crystal; lab value; theory; atomic volume [Å³ per atom]
B1 tantalum carbide; volume 11.04 Å³/atom (diffraction); PBEsol; 11